{"formula": "Ba2CaSb2", "sg": "P-3m1", "xc": "LDA", "shear modulus (VRH average) [GPa]": 10.23, "Hill Young's modulus E_H [GPa]": 27.70, "elastic stiffness c11 [GPa]": 46.11, "elastic stiffness c12 [GPa]": 30.90, "elastic stiffness c13 [GPa]": 18.74, "elastic stiffness c33 [GPa]": 55.79}
{"formula": "BiS2", "sg": "C2/m", "case": "at 2 GPa", "xc": "HSE", "average volume per atom [Å^3/atom]": 23}
{"formula": "Sc3FeO6", "sg": "Cmc21", "xc": "HSE", "remark": "not the ground state", "optical absorption threshold at 10 per micron [eV]": 4.865, "optical reflectivity at a wavelength of 589 nm [%]": 12.57, "refractive index at 589 nm": 2.099, "optical constant k at λ = 589 nm": 0.000, "refractive index at 193 nm": 2.389, "optical constant k at λ = 193 nm": 0.651}
{"formula": "TaPt6Sn", "sg": "P4/mmm", "xc": "optB88-vdW", "formation energy per atom [eV atom⁻¹]": -0.5}
{"formula": "ordered Hf0.75Ti0.25O2", "sg": "P-4m2", "xc": "HSE", "calculated direct band gap [eV]": 3.811}
{"formula": "ReCl4", "sg": "Cmmm", "xc": "rev-vdW-DF2", "ρ [g/cm^3]": 4.864, "mean nearest-neighbour distance [Å]": 2.338, "lattice constant a [Å]": 7.949, "b lattice parameter [Å]": 8.940, "cell parameter along the c axis [Å]": 3.152, "average distance from the Re site to its 6 nearest neighbors [Å]": 2.367}
{"formula": "ordered MnTe0.375Se0.625", "sg": "Cm", "xc": "SOGGA", "remark": "not the ground state", "calculated band gap [eV]": 0.0}
{"formula": "ZrTiPd2Si2", "sg": "R3m", "xc": "GGA-PBEsol", "formation energy per atom [eV atom⁻¹]": -0.8}
{"formula": "C3BrN", "sg": "P21/m", "case": "at 4 GPa", "xc": "HSE06+D3", "calculated direct band gap [eV]": 4.337, "hole effective mass m_h* harmonically averaged over directions [m0]": 1.073}
{"formula": "Tm3PbB", "sg": "Pm-3m", "xc": "GGA-PBEsol", "average volume per atom [Å^3/atom]": 24}
{"formula": "RuRhFe2P4", "sg": "Pm", "xc": "LDA", "net spin moment [μB per atom]": 0.0}
{"formula": "NpIr2Si2", "sg": "P4/nmm", "xc": "GGA-PBEsol", "remark": "not the ground state", "net spin moment [μB per atom]": 0.7}
{"formula": "Ti2W7", "sg": "P-3m1", "xc": "PET-OMat-S (machine-learned potential)", "bulk modulus K [GPa]": 247}
{"formula": "Sb2O3", "sg": "P21/m", "case": "at 2 GPa", "expt.": "Sb2O3 (Fd-3m) at ambient pressure: optical gap 4.0 eV (roughly, for indirect transitions, at an unstated temperature, by optical measurements)", "xc": "rev-vdW-DF2", "calculated band gap [eV]": 2.6}
{"formula": "HfSiTe", "sg": "P4/nmm", "expt.": "volume 21.84 Å³/atom (diffraction)", "xc": "rVV10", "average volume per atom [Å^3/atom]": 23}
{"formula": "CrS2", "sg": "I-42d", "xc": "LDA", "DOS within ~0.2 eV of E_F [states/eV per atom]": 0.554, "spin polarization around the Fermi energy [%]": 52.36, "highest spin magnetic moment among all atomic sites [Bohr magnetons]": 1.848}
{"formula": "AgCuPS4", "sg": "I-4", "case": "biaxial ε_∥ = -0.75%, (001) plane", "xc": "r²SCAN", "strain perpendicular to the (001) plane [%]": 1.133}
{"formula": "AsH4Br", "sg": "P4/nmm", "xc": "HSE06+D3", "calculated band gap [eV]": 5.0}
{"formula": "Pt2AgCuAl6", "sg": "P3m1", "xc": "MACE-MPA-0 (machine-learned potential)", "shear modulus (VRH average) [GPa]": 46.88, "Hill Young's modulus E_H [GPa]": 123.6, "elastic stiffness c11 [GPa]": 182.1, "elastic stiffness c12 [GPa]": 87.03, "elastic stiffness c13 [GPa]": 73.41, "elastic stiffness c33 [GPa]": 186.8}
{"formula": "La2AsPO8", "sg": "I-4", "case": "uniaxial strain ε = -1% along [100]", "xc": "HSE", "average volume per atom [Å^3/atom]": 13}
{"formula": "Ta2ZrS2Se4", "sg": "P3m1", "xc": "OFR2", "calculated band gap [eV]": 0.0}
{"formula": "C5H8Te3", "sg": "C2/c", "case": "at 6 GPa", "xc": "HSE06+D3", "conduction-band effective mass [m0]": 0.32}
{"formula": "Au4Ag4Cd", "sg": "I4/mmm", "xc": "MACE-MPA-0 (machine-learned potential)", "remark": "without LO-TO splitting", "highest-frequency Γ mode without LO–TO splitting [cm^-1]": 128}
{"formula": "Re3WTe2S2Se4", "sg": "Pm", "xc": "LDA", "remark": "doubtful: it includes the strain energy of another functional's geometry", "formation energy per atom [eV atom⁻¹]": -0.2}